First-principles data

Within SevenNet-0 (machine-learned potential), TaRu4Al3 (Pmmm, orthorhombic) (remark: without LO-TO splitting) is found to have a maximum zone-center phonon frequency (no LO-TO splitting) of 336 1/cm.
Sr2ScWS3O3 (Cm, monoclinic) was studied in r²SCAN (remark: without LO-TO splitting), where its maximum zone-center phonon frequency (no LO-TO splitting) equals 748 1/cm.
Within r²SCAN, CrSi2 (Fddd) (+1% biaxial strain in the (001) plane) (remark: without LO-TO splitting) is found to have a maximum zone-center phonon frequency (no LO-TO splitting) of 510 1/cm. As measured, unstrained CrSi2 (P6422) has a highest zone-centre phonon of 456 cm⁻¹ (single crystal, 295 K, circularly polarised Raman).
Within rVV10, Al2C (P63/mmc, hexagonal) (remark: without LO-TO splitting) is found to have a maximum zone-center phonon frequency (no LO-TO splitting) of 635 1/cm.
Within HSE, TaPd (P4/nmm) (-0.8% uniaxial strain along [100]) (remark: without LO-TO splitting) is found to have a maximum zone-center phonon frequency (no LO-TO splitting) of 205 1/cm.
niobium trialuminide (P4/mmm, tetragonal) was studied in PET-OMAD-S (machine-learned potential) (remark: without LO-TO splitting), where its maximum zone-center phonon frequency (no LO-TO splitting) equals 328 1/cm.
Zn5S3Te2 (R3m) was studied in GGA-PBEsol (remark: without LO-TO splitting), where its maximum zone-center phonon frequency (no LO-TO splitting) equals 327 1/cm.
Cu2ZnGeS2Se2 (Fmm2) was studied in GGA-PBEsol (remark: without LO-TO splitting), where its maximum zone-center phonon frequency (no LO-TO splitting) equals 331 1/cm.
Within GGA-PBEsol, SrSn2Te3 (P-3m1, trigonal) (remark: without LO-TO splitting) is found to have a maximum zone-center phonon frequency (no LO-TO splitting) of 141 1/cm.
InAl2SbAs2 (Cm) was studied in PET-OMat-S (machine-learned potential) (remark: without LO-TO splitting), where its maximum zone-center phonon frequency (no LO-TO splitting) equals 337 1/cm.
Ba2CdCu (R3m, rhombohedral) was studied in MACE-MPA-0 (machine-learned potential) (remark: without LO-TO splitting), where its maximum zone-center phonon frequency (no LO-TO splitting) equals 113 1/cm.
Within r²SCAN, HfAuCu4 (F-43m) (at 2 GPa) (remark: without LO-TO splitting) is found to have a maximum zone-center phonon frequency (no LO-TO splitting) of 347 1/cm.
Within HSE, Hf3SiC (Pm-3m) (remark: without LO-TO splitting) is found to have a maximum zone-center phonon frequency (no LO-TO splitting) of 598 1/cm.
molybdenum disilicide (P4/mmm, tetragonal) (at the lattice parameters of FeSi2) was studied in GGA-PBEsol (remark: without LO-TO splitting), where its maximum zone-center phonon frequency (no LO-TO splitting) equals 698 1/cm. Experimentally, unstrained MoSi2 (I4/mmm) has a highest zone-centre phonon of 440 cm⁻¹ (Raman scattering).
CaO2 (Cmcm) was studied in MACE-MPA-0+D3(BJ) (machine-learned potential) (remark: without LO-TO splitting), where its maximum zone-center phonon frequency (no LO-TO splitting) equals 851 1/cm.
CsTl2BiF6 (R3, rhombohedral) was studied in GGA-PBEsol (remark: without LO-TO splitting), where its maximum zone-center phonon frequency (no LO-TO splitting) equals 420 1/cm.